Simulation summary

DFT (PBE) run on TaReS4, sheet finished: electron affinity = 4.45 eV
DFT (PBEsol) run on niobium oxide diiodide, isolated sheet (remark: doubtful) finished: a-axis lattice constant = 3.891 Å, average distance from each atom to its closest neighbor = 2.312 Å
PET-OMAD-S (machine-learned potential) run on InNaSTe (Pmm2, #25) finished: formation enthalpy = -0.53 eV/atom
rev-vdW-DF2 run on VTiCN (R3m, #160) finished: average volume per atom = 9.3 Å³ per atom
PW91+U run on ordered W0.75Mo0.25O3 (P4, #75), -3% (001) biaxial strain (remark: doubtful) finished: electron band mass = 0.31 mₑ
DFT (LDA) run on Mn2PCl (P4mm, #99) finished: maximum spin magnetic moment on a single atom = 2.559 μB
DFT (PBE) run on GaAs (Pa-3), on the lattice of InAs finished: arithmetic mean of the Voigt and Reuss shear moduli = 24.53 GPa, Young's modulus (Voigt–Reuss–Hill average) = 51.36 GPa, second-order elastic constant C11 = 51.65 GPa, second-order elastic constant C12 = 2.52 GPa, second-order elastic constant C44 = 24.50 GPa, transverse sound velocity vt of the polycrystalline aggregate = 2.340 km s⁻¹; vs expt.: unstrained GaAs (F-43m): shear modulus = 46.6 GPa, Young's modulus = 118 GPa, transverse speed of sound = 3.35 km/s (single crystal, 300 K, piezoelectrically active shear mode)
MACE-MPA-0 (machine-learned potential) run on ZrHfGe2O8 (P2, #3) finished: formation enthalpy = -2.62 eV/atom